Computed values

Mn2OsGe5 (P-4n2) was studied in r2SCAN, where its volume equals 15.1 Å³ per atom.
karrooite (MgTi2O5) (Cmcm) was studied in r2SCAN's harmonic phonons, where its zero-point shift of the gap at a fixed lattice, with r2SCAN's phonons equals -529 meV and its shift of the gap at 300 K at a fixed lattice, with r2SCAN's phonons equals -572 meV.
Within r2SCAN, SrRu3O9 (P6/mmm) is found to have a bulk modulus of 185 GPa.
A (001)-oriented surface of Pd12GaBi3 (P4/mmm) was studied in r2SCAN, where its surface energy equals 1.10 J/m².
Interstitial N in Ag2CdGeTe3Se (Cm) was studied in the study of a defect in DD-RSH-CAM (with r2SCAN+rVV10's lattice and size correction), where its defect's acceptor level by DD-RSH-CAM, above the valence-band top equals 0.74 eV and its defect's deepest level by DD-RSH-CAM, from the nearer band edge equals 0.15 eV.
Within r2SCAN, NaSbO2 (C2/c) is found to have a formation energy of -1.62 eV per atom.
Bi2MgTe4 (R-3m) (scheme: MBD-FI, parts: layers) was studied in HSE06 without dispersion (on r2SCAN+rVV10's structures), where its exfoliation energy in HSE06 without a dispersion term equals 1.2 meV/Å².
Within HSE06, TiSn2O4 (P42/mbc) is found to have a computed least direct gap of 2.00 eV. Experimentally, it has an optical gap of 1.5 eV (roughly, the onset of the photovoltage, at an unstated temperature, by surface photovoltage spectroscopy, on a powder).